formula	space group	system	measured	theory	result
RuCoPtNi	Pmmm	-	-	SevenNet-l3i5 (machine-learned potential)	Voigt–Reuss–Hill shear modulus 76.72 GPa; E_VRH 205.6 GPa
Sn₃Ge₃Si₂	P3m1	-	-	GFN1-xTB (tight binding)	Voigt–Reuss–Hill shear modulus 23.70 GPa; E_VRH 63.30 GPa; elastic stiffness constant C11 94.34 GPa; elastic stiffness constant C12 48.24 GPa; elastic stiffness constant C13 43.74 GPa; elastic stiffness constant C33 119.5 GPa
PtNi3Ge2Si2	Pm	-	-	SevenNet-0 (machine-learned potential)	Voigt–Reuss–Hill shear modulus 31.96 GPa; E_VRH 89.36 GPa; Poisson's ratio (Voigt–Reuss–Hill average) 0.398; aggregate compressional wave velocity V_P 4.669 km/s; aggregate shear-wave velocity V_S 1.922 km/s; Debye temperature from elastic constants 270.4 K
calcium titanium oxide (CaTiO₃)	Pm3̄m	in the unit cell of PbTiO₃	unstrained CaTiO3 (Pnma): shear modulus 106 GPa (ultrasonic interferometry)	DFT-LDA	Voigt–Reuss–Hill shear modulus 99.45 GPa; E_VRH 245.8 GPa; elastic stiffness constant C11 302.5 GPa; elastic stiffness constant C12 81.26 GPa; elastic stiffness constant C44 92.62 GPa
GaAl₂Sb₃	I4̄m2	-	-	DFT (PBEsol)	Voigt–Reuss–Hill shear modulus 29.53 GPa; E_VRH 74.75 GPa; elastic stiffness constant C11 97.90 GPa; elastic stiffness constant C12 22.14 GPa; elastic stiffness constant C13 39.43 GPa
BaCu2S2	I4/mmm	-	-	AM05	Voigt–Reuss–Hill shear modulus 37.68 GPa; E_VRH 96.82 GPa; elastic stiffness constant C11 142.8 GPa; elastic stiffness constant C12 32.27 GPa; elastic stiffness constant C13 50.50 GPa
Cd₄Se₃Te	Pmm2	-	-	r2SCAN meta-GGA	Voigt–Reuss–Hill shear modulus 14.98 GPa; E_VRH 40.75 GPa; Poisson's ratio (Voigt–Reuss–Hill average) 0.360; aggregate compressional wave velocity V_P 3.515 km/s; aggregate shear-wave velocity V_S 1.643 km/s
RuNi₂Ge₆	P3̄m1	-	-	PET-OMat-S (machine-learned potential)	Voigt–Reuss–Hill shear modulus 26.48 GPa; E_VRH 73.65 GPa; elastic stiffness constant C11 143.1 GPa; elastic stiffness constant C12 102.0 GPa; elastic stiffness constant C13 89.22 GPa; elastic stiffness constant C33 164.5 GPa
Al₄P₃As	Cm	-	-	GFN1-xTB (tight binding)	Voigt–Reuss–Hill shear modulus 35.84 GPa; E_VRH 91.76 GPa
NaCsGeH₆	F4̄3m	-	-	PET-MAD-S 1.6 (machine-learned potential)	Voigt–Reuss–Hill shear modulus 4.11 GPa; E_VRH 11.55 GPa; elastic stiffness constant C11 22.78 GPa; elastic stiffness constant C12 18.89 GPa; elastic stiffness constant C44 6.74 GPa; Poisson's ratio (Voigt–Reuss–Hill average) 0.405
Cu₂GaAlO₄	P3̄m1	-	-	MACE-MPA-0 (machine-learned potential)	Voigt–Reuss–Hill shear modulus 64.24 GPa; E_VRH 168.8 GPa; elastic stiffness constant C11 232.9 GPa; elastic stiffness constant C12 79.48 GPa; elastic stiffness constant C13 86.84 GPa; elastic stiffness constant C33 445.0 GPa
TaNbP₂	Imm2	-	-	SevenNet-l3i5+D3(BJ) (machine-learned potential)	Voigt–Reuss–Hill shear modulus 102.8 GPa; E_VRH 263.1 GPa; Poisson's ratio (Voigt–Reuss–Hill average) 0.279; aggregate compressional wave velocity V_P 6.115 km/s; aggregate shear-wave velocity V_S 3.386 km/s; Debye temperature from elastic constants 450.0 K
In₃GaPSb₃	Pmm2	-	-	PET-MAD-S 1.6 (machine-learned potential)	Voigt–Reuss–Hill shear modulus 24.04 GPa; E_VRH 61.86 GPa; Poisson's ratio (Voigt–Reuss–Hill average) 0.287; Vickers hardness H_V from an empirical formula 3.630 GPa; aggregate compressional wave velocity V_P 3.843 km/s; aggregate shear-wave velocity V_S 2.102 km/s
Mo₂WN₃	Cmc2₁	-	-	MACE-MPA-0 (machine-learned potential)	Voigt–Reuss–Hill shear modulus 218.9 GPa; E_VRH 561.6 GPa; Poisson's ratio (Voigt–Reuss–Hill average) 0.283; aggregate compressional wave velocity V_P 7.882 km/s; aggregate shear-wave velocity V_S 4.336 km/s; Debye temperature from elastic constants 669.4 K
Sn₇Ge	P4̄3m	-	-	PET-OMat-S (machine-learned potential)	Voigt–Reuss–Hill shear modulus 20.75 GPa; E_VRH 52.10 GPa; elastic stiffness constant C11 53.89 GPa; elastic stiffness constant C12 26.37 GPa; elastic stiffness constant C44 27.32 GPa; Poisson's ratio (Voigt–Reuss–Hill average) 0.256
fluorite-type platinum dialuminide	-	-	-	SevenNet-0 (machine-learned potential)	Voigt–Reuss–Hill shear modulus 27.79 GPa; E_VRH 77.63 GPa; elastic stiffness constant C11 150.3 GPa; elastic stiffness constant C12 112.3 GPa; elastic stiffness constant C44 35.87 GPa; Poisson's ratio (Voigt–Reuss–Hill average) 0.397